Formula & Symmetry & Case & Functional & Remark & Result & experimental value \\
\hline
Rb3TiF7 & P4/mbm & -1% uniaxial strain along [100] & DFT (PBE) & - & lattice constant c 6.053 Å; density 3.501 g/cm³; mean distance to the nearest neighbour 2.264 Å; shortest distance from Rb to its first shell of neighbours 2.826 Å; longest distance from Rb to its first shell of neighbours 3.127 Å; mean transverse strain 0.345 % & unstrained Rb3TiF7 (K3SiF7 type, P4/mbm): a = 8.202, c = 5.979 Å; unstrained Rb3TiF7 (phase not stated): density 3.63 g/cm³ \\
HgBr & I4/mmm & +0.8% uniaxial strain along [100] & r²SCAN+D3(BJ) & - & lattice constant c 11.29 Å; density 7.650 g/cm³; mean distance to the nearest neighbour 2.588 Å; shortest distance from Hg to its first shell of neighbours 2.588 Å; longest distance from Hg to its first shell of neighbours 2.592 Å; mean transverse strain -0.383 % & unstrained HgBr (I4/mmm): density 7.51 g/cm³; unstrained HgBr (calomel type (D3_1), I4/mmm): a = 4.65, c = 11.12 Å \\
Ta$_{4}$Ru$_{2}$C$_{3}$N$_{3}$ & P-62m & -1.5% biaxial strain parallel to (10-10) & DFT (PBEsol) & - & lattice constant c 5.593 Å; density 13.46 g/cm³; mean distance to the nearest neighbour 2.161 Å; shortest distance from N to its first shell of neighbours 2.151 Å; longest distance from N to its first shell of neighbours 2.274 Å; strain normal to the (10-10) plane 1.089 % & - \\
Cu$_{2}$PbSnTe$_{4}$ & I-4 & +2.4% biaxial strain parallel to (100) & DFT (PBEsol) & - & lattice constant c 12.84 Å; density 6.241 g/cm³; mean distance to the nearest neighbour 2.661 Å; shortest distance from Sn to its first shell of neighbours 2.870 Å; longest distance from Sn to its first shell of neighbours 2.889 Å; strain normal to the (100) plane -4.056 % & - \\
RbLaS₂ & R-3m, no. 166 & (10-10) biaxial strain, ε = +2.4% & r2SCAN meta-GGA & - & lattice constant c 23.52 Å; density 3.753 g/cm³; mean distance to the nearest neighbour 3.046 Å; shortest distance from La to its first shell of neighbours 2.916 Å; longest distance from La to its first shell of neighbours 2.951 Å; strain normal to the (10-10) plane -1.494 % & unstrained RbLaS2 (R-3m): a = 4.296, c = 22.93 Å (293 K, diffraction) \\
PdSO & R3m & - & PBE+D3(BJ) & doubtful & lattice constant c 15.37 Å & - \\
Si$_{3}$Sb$_{4}$ & P6$_{3}$/m & -1.5% uniaxial deformation along [1-100] & DFT (PBEsol) & - & lattice constant c 4.352 Å; density 4.340 g/cm³; mean distance to the nearest neighbour 2.620 Å; shortest distance from Si to its first shell of neighbours 2.600 Å; longest distance from Si to its first shell of neighbours 2.660 Å; mean transverse strain 0.440 % & - \\
WO$_{2}$Cl & P4/mmm & +1.6% biaxial strain parallel to (001) & DFT-LDA & doubtful: the k-mesh, or the interpolation on it, may be too coarse & lattice constant c 4.743 Å; shortest distance from Cl to its first shell of neighbours 2.371 Å; longest distance from Cl to its first shell of neighbours 2.371 Å; strain normal to the (001) plane -0.533 % & - \\
Ba$_{3}$ZrTi$_{2}$O$_{9}$ & P4mm & +2% uniaxial deformation along [100] & DFT (PBEsol) & - & lattice constant c 12.09 Å; density 6.085 g/cm³; mean distance to the nearest neighbour 2.155 Å; shortest distance from O to its first shell of neighbours 1.887 Å; longest distance from O to its first shell of neighbours 2.083 Å; mean transverse strain -0.553 % & - \\
Cs$_{2}$AgSbI$_{6}$ & P4/mmm & +3.6% biaxial strain parallel to (100) & DFT (PBEsol) & - & lattice constant c 12.51 Å; density 4.707 g/cm³; mean distance to the nearest neighbour 3.153 Å; shortest distance from I to its first shell of neighbours 2.899 Å; longest distance from I to its first shell of neighbours 3.238 Å; strain normal to the (100) plane -1.717 % & - \\
CsAu3Se2 & P-3m1 & -0.75% biaxial strain in the (10-10) plane & DFT (PBEsol) & - & lattice constant c 5.374 Å; density 8.300 g/cm³; mean distance to the nearest neighbour 2.652 Å; shortest distance from Au to its first shell of neighbours 2.445 Å; longest distance from Au to its first shell of neighbours 2.447 Å; strain normal to the (10-10) plane 0.843 % & unstrained CsAu3Se2 (P-3m1): c = 5.205 Å (single crystal, single-crystal diffraction) \\
Sc$_{5}$Al$_{2}$N$_{7}$ & R-3m & +1.5% uniaxial deformation along [11-20] & DFT (PBE) & - & lattice constant c 52.98 Å; density 4.169 g/cm³; mean distance to the nearest neighbour 2.168 Å; shortest distance from Al to its first shell of neighbours 2.099 Å; longest distance from Al to its first shell of neighbours 2.154 Å; mean transverse strain -0.311 % & - \\
Cs$_{2}$YAsSe & P-6m2 & +2.4% uniaxial deformation along [11-20] & DFT (PBEsol) & doubtful & lattice constant c 10.99 Å & - \\
LiMg$_{6}$MnO$_{8}$ & P4/mmm & +2% biaxial strain parallel to (100) & DFT (PBEsol) & - & lattice constant c 8.567 Å; density 3.671 g/cm³; mean distance to the nearest neighbour 2.034 Å; shortest distance from Li to its first shell of neighbours 2.071 Å; longest distance from Li to its first shell of neighbours 2.359 Å; strain normal to the (100) plane -1.310 % & - \\
ordered Sn$_{0.25}$Si$_{0.75}$ & P-3m1 & -0.5% biaxial strain parallel to (10-10) & DFT (PBEsol) & - & lattice constant c 13.27 Å; density 3.646 g/cm³; mean distance to the nearest neighbour 2.408 Å; shortest distance from Si to its first shell of neighbours 2.350 Å; longest distance from Si to its first shell of neighbours 2.589 Å; strain normal to the (10-10) plane 0.332 % & - \\
RbLaTiO$_{4}$ & I4mm & -2.4% biaxial strain parallel to (100) & DFT (PBEsol) & - & lattice constant c 16.36 Å; density 5.101 g/cm³; mean distance to the nearest neighbour 2.163 Å; shortest distance from Ti to its first shell of neighbours 1.731 Å; longest distance from Ti to its first shell of neighbours 1.943 Å; strain normal to the (100) plane 1.265 % & - \\
LiSbS$_{2}$ & R-3m & +1% uniaxial deformation along [11-20] & DFT (PBEsol) & - & lattice constant c 18.47 Å; density 4.028 g/cm³; mean distance to the nearest neighbour 2.682 Å; shortest distance from Sb to its first shell of neighbours 2.735 Å; longest distance from Sb to its first shell of neighbours 2.741 Å; mean transverse strain -0.263 % & - \\
Pb2SSe & R-3m & +3% biaxial strain in the (11-20) plane & DFT (PBE) & - & lattice constant c 21.81 Å; density 7.361 g/cm³; mean distance to the nearest neighbour 3.047 Å; shortest distance from Pb to its first shell of neighbours 3.024 Å; longest distance from Pb to its first shell of neighbours 3.171 Å; strain normal to the (11-20) plane -2.119 % & - \\
RbSn$_{2}$PCl$_{6}$ & P4/mmm & +1.2% biaxial strain parallel to (100) & DFT (PBEsol) & - & lattice constant c 10.92 Å; density 3.052 g/cm³; mean distance to the nearest neighbour 2.884 Å; shortest distance from P to its first shell of neighbours 3.757 Å; longest distance from P to its first shell of neighbours 4.036 Å; strain normal to the (100) plane -0.353 % & - \\
ordered Sc$_{0.6}$Ga$_{0.4}$N & I4/mmm & +1% biaxial strain parallel to (100) & DFT (PBEsol) & - & lattice constant c 21.69 Å; density 5.332 g/cm³; mean distance to the nearest neighbour 2.106 Å; shortest distance from Ga to its first shell of neighbours 2.005 Å; longest distance from Ga to its first shell of neighbours 2.225 Å; strain normal to the (100) plane -0.510 % & - \\
PbSi3C2Ge2 & Pm & at 20 GPa & r2SCAN meta-GGA & doubtful & lattice constant c 7.857 Å & - \\
Ga3As2Sb & I-4m2 & - & DFT (PBEsol) & doubtful & lattice constant c 17.44 Å & - \\
Pb$_{3}$HfTi$_{2}$O$_{9}$ & P4mm & - & DFT (PBE) & doubtful & lattice constant c 13.99 Å & - \\
Sn2Mo2Se3Te5 & P3m1 & - & rev-vdW-DF2 & doubtful & lattice constant c 27.57 Å & - \\